First-principles data

Sc3Au4Si4 in Immm was studied in DFT-r2SCAN, where its plasma energy equals 2.71 eV, its r.m.s. Fermi speed equals 4.72 ×10⁵ m/s, its interconnect figure of merit ρλ equals 35.1 ×10⁻¹⁶ Ω m², its lowest plasma frequency ω_p equals 1.92 eV, its Drude plasma energy (maximum over directions) equals 3.62 eV and its resistivity × MFP along the best axis equals 22.1 ×10⁻¹⁶ Ω m².
Within DFT-r2SCAN, Zr5C4O in Immm, orthorhombic is found to have a plasma energy of 4.47 eV, a r.m.s. Fermi speed of 7.16 ×10⁵ m/s, an interconnect figure of merit ρλ of 18.2 ×10⁻¹⁶ Ω m², a lowest plasma frequency ω_p of 2.94 eV, a Drude plasma energy (maximum over directions) of 5.58 eV and a resistivity × MFP along the best axis of 12.6 ×10⁻¹⁶ Ω m².
rock-salt ZrN in Fm-3m, cubic was studied in DFT-r2SCAN, where its plasma energy equals 8.93 eV, its r.m.s. Fermi speed equals 10.6 ×10⁵ m/s and its interconnect figure of merit ρλ equals 6.67 ×10⁻¹⁶ Ω m². Experimentally, ZrN (Fm-3m) has a plasma energy of 8.07 eV (at room temperature, by spectroscopic ellipsometry, on an epitaxial film).
ZrCu2Zn9 in I41/amd was studied in DFT-r2SCAN, where its plasma energy equals 3.60 eV, its r.m.s. Fermi speed equals 6.55 ×10⁵ m/s, its interconnect figure of merit ρλ equals 26.2 ×10⁻¹⁶ Ω m², its lowest plasma frequency ω_p equals 3.51 eV, its Drude plasma energy (maximum over directions) equals 3.65 eV and its resistivity × MFP along the best axis equals 24.8 ×10⁻¹⁶ Ω m².
intermetallic Sr2Au3Ga in Fmmm, orthorhombic was studied in DFT-r2SCAN, where its plasma energy equals 4.24 eV, its r.m.s. Fermi speed equals 5.29 ×10⁵ m/s, its interconnect figure of merit ρλ equals 17.4 ×10⁻¹⁶ Ω m², its lowest plasma frequency ω_p equals 3.32 eV, its Drude plasma energy (maximum over directions) equals 4.83 eV and its resistivity × MFP along the best axis equals 13.9 ×10⁻¹⁶ Ω m².
Within DFT-r2SCAN, HfZnGe2 in P4/nmm is found to have a plasma energy of 2.92 eV, a r.m.s. Fermi speed of 6.29 ×10⁵ m/s, an interconnect figure of merit ρλ of 40.6 ×10⁻¹⁶ Ω m², a lowest plasma frequency ω_p of 1.73 eV, a Drude plasma energy (maximum over directions) of 3.36 eV and a resistivity × MFP along the best axis of 32.0 ×10⁻¹⁶ Ω m².
intermetallic LiHf2Al9 in P4/mmm, tetragonal was studied in DFT-r2SCAN, where its plasma energy equals 5.36 eV, its r.m.s. Fermi speed equals 6.88 ×10⁵ m/s, its interconnect figure of merit ρλ equals 12.9 ×10⁻¹⁶ Ω m², its lowest plasma frequency ω_p equals 5.04 eV, its Drude plasma energy (maximum over directions) equals 5.51 eV and its resistivity × MFP along the best axis equals 12.2 ×10⁻¹⁶ Ω m².
Within r²SCAN+rVV10, palladium platinum gold telluride (PdPtAuTe4) in Imma, orthorhombic is found to have a plasma energy of 2.48 eV, a r.m.s. Fermi speed of 4.13 ×10⁵ m/s, an interconnect figure of merit ρλ of 35.8 ×10⁻¹⁶ Ω m², a lowest plasma frequency ω_p of 2.34 eV, a Drude plasma energy (maximum over directions) of 2.58 eV and a resistivity × MFP along the best axis of 32.6 ×10⁻¹⁶ Ω m².